Simulation summary

Compound  Symmetry  Case  Method  Remark  IP [eV]  observed
hexagonal SiSn(11-20) surface  P63mc  8.5 Å film with H-terminated surfaces  MS2  -  5.03  -
γ-LiBO2(110) surface  -  7.4 Å thick  HSE06@PBE  -  7.88  -
α-GeSe  Pnma  2D sheet, 1L  LDA  -  4.96  GeSe (orthorhombic (GeS-type, Pnma)): ionisation energy = 5.47 eV (photoemission)
monoclinic W2S3Se  P21/m  2D sheet, layer count 2  LDA  -  5.70  -
monoclinic AlTaO4(001) surface  P2/c  7.4 Å thick  PBE  -  6.60  -
Ag2S  Cmcm  (100) surface, 9.3 Å film  PBEsol  -  5.61  -
trigonal WSSe  P-3m1  2D sheet, 1L  r2SCAN+rVV10  doubtful  5.27  -
monoclinic Sn2SSe2Te  Pm  2D sheet, 1L  PBEsol+D3(BJ)  doubtful  5.38  -
hexagonal GaTe  P63/mmc  sheet, 4 layers  PBE+D3  -  4.58  GaTe (C2/m): ionisation energy = 4.95 eV
B3As2Sb  P3m1  (11-20) surface, 7.0 Å film  r2SCAN  -  5.22  -
monoclinic In3Al2As4Sb(010) surface  Cm  6.4 Å thick  HSE06+D3(BJ)  -  5.43  -
NaNO2  Imm2  (100) surface, 7.1 Å film  LAK  -  5.91  -
orthorhombic Nb2AsP(010) surface  Imm2  3.4 Å thick  optB88-vdW  -  5.08  -
Al4N3F3  C2  (100) surface, 16.4 Å film  HSE06@PBE  -  5.70  -
zinc blende AlAs(110) surface  -  10.1 Å thick  PBE  -  5.32  AlAs (F-43m): ionisation energy = 6 eV
ZrO2  -  thin film exposing the (100) face, ≈8-Å-thick layer  PBE  -  7.14  -
Sn2GeSi  R3m  (11-20) surface, 4.3 Å film, hydrogen-capped  PBEsol  -  4.91  -
In3AsSb2  Imm2  (010) surface, 6.9 Å film  PBE0+D3(BJ)  -  5.45  -
rhombohedral B2NP(11-20) surface  R3m  8.7 Å thick  PBE  -  4.86  -
LiGaS2  -  thin film exposing the (11-20) face, ca. 8 Å thick, in the ordered crystal's own setting  r2SCAN+rVV10  -  6.37  -
rhombohedral Y3In2N5(11-20) surface  R-3m  6.9 Å thick  HSE06  -  4.08  -
monoclinic Ga3AlN4(010) surface  Cm  8.0 Å thick  WC  -  5.74  -
InSe  R3m  sheet, 1 layer  HSE06+D3(BJ)  -  6.51  -
Zr3SeS5  -  sheet  PBEsol  -  6.20  -